Pb4S2SeTe [P2/m] (under biaxial strain of -0.5% in the (001) plane) was studied in PBE, where its longest distance from Pb to its first shell of neighbours equals 3.203 Å and its strain normal to the (001) plane equals 0.531 %. Within rVV10, ordered PtGe0.5Si0.5 [Pmc2_1] (uniaxially strained by +1.6% along [100]) is found to have a calculated band gap of 0.00 eV. Within PBE, ordered Ga0.75Al0.25P [Pmm2] is found to have a hole mass (harmonic mean over directions) of 0.237 m_e. Within WC, MnFe3Ni3Co [Pmm2] (under 9 GPa) is found to have a calculated band gap of 0.00 eV. In the lab, SiO2 (P41212) shows a volume of 14.40 Å³/atom (338 K, diffraction). low cristobalite (SiO2) was studied in rigid-ion Morse (force field), where its volume equals 13.3 Å³/atom. Within LDA, GaAlNP [Cm] (under biaxial strain of -3% in the (010) plane) is found to have a volume of 14.3 Å³/atom. Na6SbBi [P-6m2] (+2% axial strain along [0001] at fixed cross-section) was studied in r2SCAN, where its calculated smallest direct gap equals 0.513 eV. GeZrO4 [Cmmm] was studied in PBE, where its density equals 5.497 g/cm³, its mean distance to the nearest neighbour equals 1.964 Å, its lattice constant a equals 6.601 Å, its lattice constant b equals 6.751 Å, its lattice constant c equals 3.089 Å and its shortest distance from Zr to another atom equals 2.074 Å.